NaPdBr₄ (space group P2₁/c) by r2SCAN+rVV10 -> in-plane effective electron mass m*_e,∥ 9.6 mₑ, electron density-of-states effective mass 5.9 mₑ, effective conduction band density of states (300 K) 3.6e+20 cm^-3, spacing of the two lowest conduction bands in the spin channel of the CBM 0.00 eV, effective mass of holes 9.7 mₑ, hole eff. mass (in-plane) 13 mₑ
Be2(AsO4)(OH)·2H2O (space group P21/c) by r2SCAN+rVV10 -> in-plane effective electron mass m*_e,∥ 0.58 mₑ, electron density-of-states effective mass 0.57 mₑ, effective conduction band density of states (300 K) 1.1e+19 cm^-3, energy separation to the next conduction band 0.89 eV, effective mass of holes 9.4 mₑ, hole eff. mass (in-plane) 8.0 mₑ
AlTe (space group Fmm2) by r2SCAN+rVV10 -> in-plane effective electron mass m*_e,∥ 0.35 mₑ, electron density-of-states effective mass 0.57 mₑ, effective conduction band density of states (300 K) 1.1e+19 cm^-3, energy separation to the next conduction band 0.68 eV, effective mass of holes 0.44 mₑ, hole eff. mass (in-plane) 1.8 mₑ
C₁₂H₂₂CaO₁₄ (calcium gluconate) (space group C2) by r2SCAN+rVV10 -> in-plane effective electron mass m*_e,∥ 5.9 mₑ, electron density-of-states effective mass 5.5 mₑ, effective conduction band density of states (300 K) 3.2e+20 cm^-3, energy separation to the next conduction band 0.04 eV, effective mass of holes 5.5 mₑ, hole eff. mass (in-plane) 3.7 mₑ
BaSn2O3 (space group Pca21) by r2SCAN+rVV10 -> in-plane effective electron mass m*_e,∥ 0.54 mₑ, electron density-of-states effective mass 2.0 mₑ, effective conduction band density of states (300 K) 7.3e+19 cm^-3, energy separation to the next conduction band 0.00 eV, effective mass of holes 1.1 mₑ, hole eff. mass (in-plane) 0.82 mₑ
NaLuFeO₃ (space group Cmcm) by r2SCAN+U -> in-plane effective electron mass m*_e,∥ 0.74 mₑ, electron density-of-states effective mass 0.67 mₑ, effective conduction band density of states (300 K) 1.4e+19 cm^-3, spacing of the two lowest conduction bands in the spin channel of the CBM 0.67 eV, effective mass of holes 47 mₑ, hole eff. mass (in-plane) 42 mₑ
Li4HI5 (space group Cm) by r2SCAN+rVV10 -> in-plane effective electron mass m*_e,∥ 1.1 mₑ, electron density-of-states effective mass 1.6 mₑ, effective conduction band density of states (300 K) 5.2e+19 cm^-3, energy separation to the next conduction band 1.19 eV, effective mass of holes 2.7 mₑ, hole eff. mass (in-plane) 1.9 mₑ
ScSI (space group Pmmn) by r2SCAN+rVV10 -> in-plane effective electron mass m*_e,∥ 1.5 mₑ, electron density-of-states effective mass 5.6 mₑ, effective conduction band density of states (300 K) 3.3e+20 cm^-3, energy separation to the next conduction band 0.00 eV, effective mass of holes 0.49 mₑ, hole eff. mass (in-plane) 0.37 mₑ
TiS3 (space group P21/m) by r2SCAN+rVV10 -> in-plane effective electron mass m*_e,∥ 0.66 mₑ, electron density-of-states effective mass 1.2 mₑ, effective conduction band density of states (300 K) 3.4e+19 cm^-3, energy separation to the next conduction band 0.31 eV, effective mass of holes 0.77 mₑ, hole eff. mass (in-plane) 0.52 mₑ; vs experimental value: hole mass 0.37 m_e (along a, nano-ARPES)
AgS₂O₆Cl₂ (space group P-1) by r2SCAN+rVV10 -> in-plane effective electron mass m*_e,∥ 6.3 mₑ, electron density-of-states effective mass 13 mₑ, effective conduction band density of states (300 K) 1.2e+21 cm^-3, spacing of the two lowest conduction bands in the spin channel of the CBM 3.56 eV, effective mass of holes 5.5 mₑ, hole eff. mass (in-plane) 3.9 mₑ
LiAl(IO₃)₄ (space group P-1) by r2SCAN+rVV10 -> in-plane effective electron mass m*_e,∥ 1.4 mₑ, electron density-of-states effective mass 2.0 mₑ, effective conduction band density of states (300 K) 7.1e+19 cm^-3, energy separation to the next conduction band 0.24 eV, effective mass of holes 4.4 mₑ, hole eff. mass (in-plane) 4.3 mₑ
(NH4)2Mg3(HPO4)4·8H2O (space group P-1) by r2SCAN+rVV10 -> in-plane effective electron mass m*_e,∥ 0.51 mₑ, electron density-of-states effective mass 0.50 mₑ, effective conduction band density of states (300 K) 9e+18 cm^-3, energy separation to the next conduction band 1.58 eV, effective mass of holes 25 mₑ, hole eff. mass (in-plane) 34 mₑ
In₂V₃Cl₈ (space group C2/m) by r2SCAN+U+rVV10 -> in-plane effective electron mass m*_e,∥ 2.2 mₑ, electron density-of-states effective mass 3.0 mₑ, effective conduction band density of states (300 K) 1.3e+20 cm^-3, spacing of the two lowest conduction bands in the spin channel of the CBM 0.02 eV, effective mass of holes 11 mₑ, hole eff. mass (in-plane) 15 mₑ
C₈H₁₆FeN₄Na₂O₄S₂ (space group P2₁/c) by r2SCAN+rVV10 -> in-plane effective electron mass m*_e,∥ 9.4 mₑ, electron density-of-states effective mass 6.4 mₑ, effective conduction band density of states (300 K) 4.1e+20 cm^-3, energy separation to the next conduction band 0.00 eV, density-of-states mass m_d* for holes 24 mₑ, effective valence band density of states (300 K) 3e+21 cm^-3
Rh₂TeSCl₂ (space group Cm) by r2SCAN+rVV10 -> in-plane effective electron mass m*_e,∥ 0.51 mₑ, electron density-of-states effective mass 0.97 mₑ, effective conduction band density of states (300 K) 2.4e+19 cm^-3, energy separation to the next conduction band 0.45 eV, effective mass of holes 1.8 mₑ, hole eff. mass (in-plane) 2.1 mₑ
CdGe2Br6 (space group C2/m) by r2SCAN+rVV10 -> in-plane effective electron mass m*_e,∥ 0.35 mₑ, electron density-of-states effective mass 0.63 mₑ, effective conduction band density of states (300 K) 1.3e+19 cm^-3, energy separation to the next conduction band 0.21 eV, effective mass of holes 1.5 mₑ, hole eff. mass (in-plane) 1.6 mₑ